DFT (PBEsol) gives intermetallic ZrCoBi (space group F-43m) a static dielectric constant ε0 of 29.2.
DFT (PBEsol) predicts that BaSrTi2O6 (space group Cm) (+4.5% biaxial strain in the (001) plane, other dimensions held) (remark: doubtful) has a static dielectric constant ε0 of 96.1. Measurements on unstrained Ba0.5Sr0.5TiO3 (alloy, Pm-3m) find a static permittivity of 1994 (ceramic, 298 K, at 100 MHz).
DFT (PBE) predicts that ZrPtGe (zirconium platinum germanide) (space group F-43m) has a static dielectric constant ε0 of 21.4.
DFT (PBE) predicts that CaZrO3 (calcium zirconium oxide) (space group P3m1) has a static dielectric constant ε0 of 21.5. As measured, CaZrO3 (orthorhombic perovskite, Pnma) has a static permittivity of 30.
DFT (PBE) gives Al4P3As (space group Amm2) a static dielectric constant ε0 of 10.7.
DFT (PBEsol) predicts that MgCdTe2 (space group I-42d) has a static dielectric constant ε0 of 9.5.
DFT (PBEsol) gives Tl2ClBr (space group R-3m) a static dielectric constant ε0 of 19.2.
DFT (PBEsol) gives HfZrO4 (hafnium zirconium oxide) (space group P-4m2) (under biaxial strain of +0.8% in the (110) plane) a static dielectric constant ε0 of 71.1. In experiments on Hf0.5Zr0.5O2 (orthorhombic Pca2_1 (ferroelectric), Pca21), the static permittivity is 32 (film, 10 nm, 300 K, capacitance-electric field measurement).
DFT (PBEsol) gives Sc3InGa2N6 (space group P3m1) (-3.6% biaxial strain in the (0001) plane) (remark: doubtful) a static dielectric constant ε0 of 37.3.
r²SCAN+D4 predicts that AlP (aluminum phosphide) (space group P63mc) (P = 10 GPa) has a static dielectric constant ε0 of 9.2. Measurements on AlP (F-43m) at ambient pressure find a static permittivity of 9.8 (compilation).
DFT (PBE) predicts that GeSi2O6 (space group C2) has a static dielectric constant ε0 of 5.1.
DFT (PBEsol) predicts that antifluorite K2O has a static dielectric constant ε0 of 8.7. Experiment gives it a static permittivity of 16 (at 450 MHz).
DFT (PBEsol) gives Mg3CdS3Se (space group P3m1) a static dielectric constant ε0 of 7.5.
DFT (PBEsol) gives HfZrTi2O8 (hafnium zirconium titanium oxide) (space group Cm) (uniaxial strain ε = -1% along [010]) a static dielectric constant ε0 of 19.6.
DFT (r2SCAN) predicts that NaCl-type LiBr (shear strain of +5.4% between the [001] and [110] directions) has a static dielectric constant ε0 of 14.4. Experiment gives unstrained LiBr (Fm-3m) a static permittivity of 13.2 (single crystal, 293 K, at 1 kHz).
PBE+D3(BJ) predicts that CdHgI4 (cadmium mercury iodide) (space group C2/m) (remark: doubtful) has a static dielectric constant ε0 of 13.5.
DFT (PBE) predicts that tetragonal GeO2 (remark: doubtful) has a static dielectric constant ε0 of 15.3. Experiment gives it a static permittivity of 14.5 (single crystal, in the basal plane, infrared reflectance).
DFT (PBE) predicts that Al2PAs (space group Pm) (uniaxial strain ε = +1.6% along [010]) has a static dielectric constant ε0 of 11.1.
DFT (PBE) gives rock-salt ZnO (space group Fm-3m) a static dielectric constant ε0 of 30.3. Measurements on ZnO (P63mc) find a static permittivity of 8.33.
DFT (LDA) gives LiSi2N3 (space group Cmc21) (shear strain of +1.12% between the [100] and [001] directions) a static dielectric constant ε0 of 8.6.
DFT (PBEsol) gives GaAlN2 (gallium aluminum nitride) (space group Pmn21) a static dielectric constant ε0 of 9.4.
DFT (PBEsol) gives AlNbO4 (aluminum niobium oxide) (space group Pbcn) (under biaxial strain of -2.4% in the (001) plane) a static dielectric constant ε0 of 61.8. In the lab, unstrained AlNbO4 (C2/m) shows a static permittivity of 12 (ceramic, at microwave frequency).
DFT (PBE) gives LuSiGeNbO8 (space group I-4m2) (P = 8 GPa) a static dielectric constant ε0 of 15.6.
DFT (PBEsol) predicts that BeTeO4 (space group I-4) (+3.6% shear strain between [100] and [001]) has a static dielectric constant ε0 of 5.6.